We ran r2SCAN+rVV10 on orthorhombic Y(OH)F₂·H₂O [Pnma] and found that its D_calc is 3.79 g/cm3 and its E_coh per atom is 4.88 eV/atom. When Mn2RuPd6Pt3 [P-3m1] is calculated with r²SCAN, the maximum local magnetic moment is 4.20 μ_B, the μ0M is 0.87 T, the magnitude of the spin polarisation P at the Fermi energy is 29 % and the min(E_non-FM) − EFM is 29 meV per magnetic atom. We ran r2SCAN with spin-orbit coupling on NaAgHgO2 [Cc] and found that its r2SCAN spin splitting at the valence band maximum is 10 meV, its conduction-band-edge spin splitting calculated with r²SCAN is 6 meV, its αR (CBM, r2SCAN) is 0.06 eV Å, its uniaxial spin fraction at the CB edge (r2SCAN) is 51 % and its valley splitting Δv of the valence band edge at the r²SCAN level is 10 meV. When rhombohedral Na₂Mn₃Cl₈ [R3̄m] is calculated with PBE, the E_form is -1.34 eV/atom. We ran r2SCAN linear response, Monte Carlo on tetragonal K₂RhF₄ [I4/mmm] and found that its AFM transition temperature T_N from linear-response Jij is 50 K. We ran PBE on hexagonal K₂MnF₆ and found that its volume per atom is 15.7 A^3/atom. When monoclinic AgCoCrF₇ [Cc] is calculated with r2SCAN+rVV10, the theoretical Eg is 0.38 eV. When monoclinic Ag₂VO₂(PO₄) [C2/m] is calculated with PBE, the D_calc is 5.02 g/cm3, the E_hull (compound itself excluded from the hull) is 9 meV atom⁻¹ and the E_coh per atom is 4.88 eV/atom. We ran rev-vdW-DF2 on LaTe2S [Cmcm] and found that its volume per atom is 28.5 A^3/atom. We ran PBEsol on tetragonal Li₈SnSi [P4/m] and found that its E_form is -0.29 eV/atom. When monoclinic MgTiO₂(OH)₂ [P2₁/c] is calculated with HSE06, the theoretical direct band gap is 4.12 eV. We ran r²SCAN on TcO3 [P6/mmm] (remark: the magnetic order is undecided) and found that its magnetic moment per atom is 0.12 μB/atom. When tetragonal ThNTe [P4/nmm] is calculated with r2SCAN+rVV10, the maximum local magnetic moment is 0.37 μ_B, the μ0M is 0.00 T, the magnitude of the spin polarisation P at the Fermi energy is 0.0 % and the min(E_non-FM) − EFM is -9 meV per magnetic atom. We ran PBE on monoclinic Ba₂Ni₃Sb₄ [C2/c] and found that its D_calc is 6.80 g/cm3, its E_hull (compound itself excluded from the hull) is 22 meV atom⁻¹, its E_coh per atom is 3.77 eV/atom and its DOS at the Fermi level is 0.61 per eV per atom. When MnRuO4 [P2/c] is calculated with r2SCAN+U, the D_calc is 6.14 g/cm3, the E_hull (compound itself excluded from the hull) is 20 meV atom⁻¹ and the DOS at the Fermi level is 0.24 per eV per atom. When LuAsS [Pnma] is calculated with PBE, the magnetic moment per atom is 0.00 μB/atom. We ran r²SCAN on orthorhombic Sr₇Co₂O₁₀ [Imm2] (remark: the magnetic order is undecided) and found that its magnetic moment per atom is 0.26 μB/atom. When tetragonal spinel CdMn₂O₄ is calculated with PBE, the D_calc is 5.52 g/cm3, the E_hull (compound itself excluded from the hull) is -7 meV atom⁻¹ and the E_coh per atom is 4.51 eV/atom. When MnFeCo [Pnma] is calculated with PBE, the volume per atom is 11.6 A^3/atom. We ran r²SCAN on KCeGeSe4 [P21] and found that its volume per atom is 30.2 A^3/atom. We ran r²SCAN on glaserite-type K₃TmV₂O₈ and found that its D_calc is 3.84 g/cm3 and its E_hull (compound itself excluded from the hull) is -35 meV atom⁻¹. We ran diffusion Monte Carlo on cohesion (with LDA's fixed nodes, against r2SCAN+rVV10) on tetragonal BaSe₃ [P4̄2₁m] and found that its diffusion Monte Carlo correction to the cohesive energy is -0.21 eV/atom. We ran HSEsol on NaGaS2 [I-42d] and found that its E_form is -1.09 eV/atom. We ran G0W0 with the Bethe-Salpeter equation (from r2SCAN) on vacancy-ordered double perovskite Rb2HfBr6 [Fm-3m] and found that its theoretical optical bandgap at the G0W0/BSE level is 4.38 eV, its energy of the lowest-lying direct excitonic state at the G₀W₀+BSE level is 4.38 eV and its theoretical exciton binding energy included in the optical gap is 1.32 eV. When cubic Nb₄N₃ [Pm3̄m] is calculated with PBE, the magnetic moment per atom is 0.00 μB/atom. We ran r2SCAN+rVV10 on Cs2Sn2Se5 [I-42m] and found that its volume per atom is 39.0 A^3/atom. We ran PBEsol on gamma-CuI and found that its temperature coefficient of the bandgap dE_g/dT around 300 K, excluding thermal expansion is 0.062 meV/K, its PBEsol high-frequency dielectric constant is 8.1, its static dielectric constant (PBEsol) is 9.6 and its average polar phonon energy (PBEsol) is 19 meV. Experiment gives it an electronic permittivity of 4.84 and a static permittivity of 6.5 (experimental value quoted from Hanson et al.). When cubic Cs₂Pb₂Te₃ [I2₁3] is calculated with HSE06, the theoretical Eg is 1.64 eV. We ran PBE on tetragonal LaIrPtAl₂ [I4mm] and found that its magnetic moment per atom is 0.00 μB/atom. When trigonal Li₅CuS₃ [P3m1] is calculated with an optimally tuned hybrid (PBE-based), the tuned short-range Fock exchange fraction α is 28.0 % and the spread of the Wannier function used for tuning is 0.60 Å². We ran PBE on hexagonal LuPdZn [P6̄2m] and found that its D_calc is 10.06 g/cm3, its E_hull (compound itself excluded from the hull) is 9 meV atom⁻¹, its E_coh per atom is 3.72 eV/atom and its DOS at the Fermi level is 0.72 per eV per atom. When trigonal TaMoC [P31m] is calculated with r²SCAN, the shear modulus G is 155 GPa and the elastic modulus (E) is 397 GPa.